Within LDA, MoN2V in P4/mmm, no. 123 (at 9 GPa) is found to have a density of states within about 0.2 eV of the Fermi level of 0.778 states/eV per atom.

AlNb2TaW4 in P4/mmm, no. 123 was studied in SCAN, where its density of states within about 0.2 eV of the Fermi level equals 0.800 states/eV per atom.

Within PBE, NbO6Pb2Zr in P4/mmm, no. 123 (+1.5% uniaxial strain along [110]) is found to have a density of states within about 0.2 eV of the Fermi level of 0.327 states/eV per atom.

Within r2SCAN, ordered Hf0.25Zr0.5Ti0.25N in P2/m, no. 10 is found to have a density of states within about 0.2 eV of the Fermi level of 0.379 states/eV per atom.

C4MoTi2Zr in C2/m, no. 12 (+1.5% biaxial strain in the (001) plane) was studied in PBEsol, where its density of states within about 0.2 eV of the Fermi level equals 0.344 states/eV per atom, its energy relative to the unstrained cell equals 8.072 meV/atom and its mean in-plane stress, positive in tension equals 8.680 GPa.

AgAl2Cu in Pmm2, no. 25 was studied in PBEsol, where its density of states within about 0.2 eV of the Fermi level equals 0.243 states/eV per atom, its mean Fermi velocity equals 8.413 10⁵ m/s and its resistivity times mean free path, ρλ (mean over directions) equals 13.43 10⁻¹⁶ Ω m².

AsNb in P-6m2, no. 187 was studied in PBE, where its density of states within about 0.2 eV of the Fermi level equals 0.217 states/eV per atom.

Measurements on Co (P63/mmc) find an ordered moment of 1.71 μB (powder, for Co). Within LDA, hcp Co in P63/mmc is found to have a density of states within about 0.2 eV of the Fermi level of 0.908 states/eV per atom, a mean Fermi velocity of 3.325 10⁵ m/s, a spin polarisation near the Fermi level of -52.39 % and a largest spin moment on one atom of 1.568 μB.

Within SCAN, hexagonal B2Re in P63/mmc, no. 194 is found to have a density of states within about 0.2 eV of the Fermi level of 0.193 states/eV per atom.

Within PBE, As2Ga2Mg in Cmmm, no. 65 (on the lattice of CdGa2As2) (remark: doubtful) is found to have a density of states within about 0.2 eV of the Fermi level of 0.364 states/eV per atom.

Within LAK, OPb2Zr in Cmmm, no. 65 (on the lattice of ZrSn2O) is found to have a density of states within about 0.2 eV of the Fermi level of 0.353 states/eV per atom.

Mo4Ti3 in C2/m, no. 12 was studied in PBEsol, where its density of states within about 0.2 eV of the Fermi level equals 1.124 states/eV per atom.

Within PBE, NbNi2Si4Ti in P2/m, no. 10 is found to have a density of states within about 0.2 eV of the Fermi level of 0.548 states/eV per atom.

AsBCrFe in Pmn21, no. 31 was studied in r2SCAN, where its density of states within about 0.2 eV of the Fermi level equals 0.534 states/eV per atom, its spin polarisation near the Fermi level equals -8.03 % and its largest spin moment on one atom equals 2.178 μB.

Within rev-vdW-DF2, CaHfLi2Sn4 in P4/mmm (remark: doubtful) is found to have a density of states within about 0.2 eV of the Fermi level of 0.383 states/eV per atom.

Within PBE+rVV10L, a 2D sheet of SiTa2Te2 is found to have a density of states within about 0.2 eV of the Fermi level of 0.285 states/eV per atom.